Calculations on Zn substituting for Al in Ca2Rh3Al (R-3m) (1 in 4) with MACE-MPA-0 (machine-learned potential) yield an energy of substitution of 0.89 eV. With r²SCAN+SOC, we obtain for chlorine incorporated on the boron sublattice (Cl_B) in iridium monoboride (P-6m2) (1 out of 18) (remark: doubtful: it includes the strain energy of another functional's geometry) an energy of substitution of 3.56 eV. With PBEsol+SOC, we obtain for a 2D slab of VSCl (C2/m) (1-layer slab) an IP of 5.24 eV. With MACE-MPA-0 (machine-learned potential), we obtain for MnMgSi (P4/nmm) an atomic volume of 15.7 Å3/atom. With LDA, we obtain for CoPt2Ni4 (R3m) a DOS near EF (about ±0.2 eV) of 1.509 states/eV per atom, a spin polarization near the Fermi level of -72.51 % and a largest on-site spin moment of 1.765 Bohr magnetons. With PBEsol, we obtain for AgPd2Sr2 (P4/mbm) an atomic volume of 23.7 Å3/atom. With PBEsol, we obtain for a neutral Sn vacancy in Ba2SnBi2 (P4/mbm) (30-atom cell) a DOS near EF (about ±0.4 eV) of 0.463 states/eV per atom. With SCAN+rVV10, we obtain for CaTi2InGa3 (Fmm2) a ΔEf of -0.48 eV/atom. Calculations on PtNi2Cu4 (R3m) with r2SCAN (remark: doubtful: it includes the strain energy of another functional's geometry) yield a ΔEf of 0.01 eV/atom. Calculations on a (10-11) thin film of Sn5Pt2 (thickness ≈ 8 Å, Ga substituted for the outermost Sn) with HSE06 yield a theoretical energy band gap of 0.00 eV. Calculations on VIr2Zn (P4/mmm) with PBEsol yield a bulk modulus K of 252 GPa. Calculations on the (010) surface of PdNiGeSi (Pmc21) (11.8 Å film) with PET-OMat-S (machine-learned potential) yield a surface energy of 1.35 J m-2. Calculations on a 2D slab of Be2H3BO5 (P1) (3 layers thick) with MACE-MPA-0+D3(BJ) (machine-learned potential) yield an energy of cleavage of 2.36 J m-2. Calculations on Ir2Pt (Cmcm) with r2SCAN yield a ΔEf of 0.08 eV/atom. Calculations on a 2D slab of PtZrSSe3 (Cm) (1-layer slab) with r²SCAN+D3(BJ) yield an energy of cleavage of 0.36 J m-2. Calculations on Ga4TeSeS2 (Pm) with evGW0@PBEsol yield a theoretical smallest valence-to-conduction band gap at the same k-point of 2.130 eV. With r2SCAN, we obtain for nickel incorporated on the gold sublattice (Ni_Au) (site 1 of 3) in Cu3Au5 (Cmmm) (1 out of 20) (remark: doubtful: the k-mesh, or the interpolation on it, may be too coarse) a cell parameter a of 7.399 Å, a unit-cell parameter b of 8.106 Å and a unit-cell edge length c of 4.037 Å. With rev-vdW-DF2, we obtain for MnHgF6 (C2/m) an atomic volume of 12.9 Å3/atom. With r²SCAN+rVV10, we obtain for germanium incorporated on the gallium sublattice (Ge_Ga) in ordered In0.75Ga0.25As (P3m1) (1 out of 4) (remark: doubtful: the moment doesn't fit the electron count, so bands are partly filled on this k-mesh) a M_tot per cell of 0.667 Bohr magnetons and a largest on-site spin moment of 0.113 Bohr magnetons. Calculations on a (010) thin film of IrAsTe (thickness ≈ 12 Å, S substituted for the outermost Te) with HISS yield a theoretical smallest valence-to-conduction band gap at the same k-point of 1.943 eV. With LDA, we obtain for a (100)-oriented surface of CuIr2Mg3 (Cmmm) (t_film = 6.4 Å) a DOS near EF (about ±0.2 eV) of 0.532 states/eV per atom. With LDA, we obtain for copper incorporated on the tin sublattice (Cu_Sn) in SnPb2Se2Te (P3m1) (1 out of 4) a theoretical E_gap (HOMO-LUMO) of 0.000 eV. With SCAN+rVV10, we obtain for NaCl-type mercuric telluride an atomic volume of 26.8 Å3/atom. Measurements on HgTe (F-43m) find a volume of 34.01 Å³/atom (diffraction). With HSE06, we obtain for cobalt incorporated on the phosphorus sublattice (Co_P) in chalcopyrite-type CuPN2 (1 out of 8) (remark: doubtful: it includes the strain energy of another functional's geometry) an energy of substitution of 4.58 eV. Calculations on the (001) surface of HfGaAl (P4/nmm) (7.0 Å film) with optB88-vdW yield a theoretical energy band gap of 0.00 eV. Calculations on a (100)-oriented surface of Ni2UP2 (I4/mmm) (t_film = 5.6 Å) with LDA (remark: doubtful) yield a spin polarization near the Fermi level of 54.02 %. With v2-sregTM, we obtain for a neutral argon interstitial defect (Ar_i) in silver gallium diselenide (P-4m2) (32 atoms per supercell) a theoretical maximum bandgap in the neighbourhood of the Fermi energy of 0.319 eV and a theoretical E_gap (HOMO-LUMO) of 0.319 eV. In experiments on undoped AgGaSe2 (chalcopyrite, I-42d), the band gap is 1.8 eV (298 K). With HSE06, we obtain for a neutral Ca vacancy (4-fold site) in Ca3TaN3 (Cmcm) (28-atom cell, from the pure elements) (remark: doubtful: it includes the strain energy of another functional's geometry) an energy of formation of 4.32 eV. Calculations on Ga substituting for Si in GeSiN2O (Cc) (16.7% Ga) with PBEsol yield a power reflection coefficient at 589 nm of 9.540 %, a real part of the complex refractive index at 589 nm of 1.890, an optical constant k at λ = 589 nm of 0.072, a real part of the complex refractive index at 193 nm of 2.259 and an optical constant k at λ = 193 nm of 0.649. With HISS, we obtain for a (100)-oriented surface of Sn2CaK2S4 (C2/m) (t_film = 6.5 Å) an electron affinity (EA) of 2.27 eV. With r²SCAN+rVV10, we obtain for MnNi4Si5Ge (Cm) a theoretical energy band gap of 0.00 eV. Calculations on a neutral missing platinum atom (v_Pt) (next to 3 In and 3 Pt) in SnInPt4Ba2 (P-3m1) (32-atom supercell, referenced to the pure elements) with PET-OMat-S (machine-learned potential) yield an energy of formation of 0.61 eV.